Calculated properties

Q: What does strained cells' stresses (r2SCAN+rVV10) give for Tl3AlSi2Te6 (space group P-31c) (temperature: 600, bands: hse06, carriers: electrons, doping: 19)?
A: The P-wave modulus (AMSET input) is 49 GPa.

Task: estimate the rev-vdW-DF2 result for Cu4Te3 (space group R-3m).
Answer: computed energy band gap 0.00 eV

Q: What does HSE06 give for LiCu3H4 (space group Pmn21)?
A: The formation energy per atom is -0.10 eV per atom.

Task: estimate the HSE06+D3 result for CSe2 (space group Cmce).
Answer: formation energy per atom 0.80 eV per atom

Task: estimate the r2SCAN result for tetragonal ZnB2Se4 (space group No. 82).
Answer: cell volume per atom 18.7 Å^3/atom

Task: estimate the r2SCAN result for tetragonal ordered Cs1.5Rb0.5PbSi (space group No. 120).
Answer: computed energy band gap 1.09 eV

Q: What does r2SCAN+rVV10 give for TaC (space group P63/mmc)?
A: The cell volume per atom is 11.2 Å^3/atom.
Measurements on TaC (Fm-3m) find a volume of 11.04 Å³/atom (diffraction).

Q: What does r2SCAN give for orthorhombic FeCoNi2 (space group No. 63)?
A: The net magnetic moment μ is 1.45 μB per atom.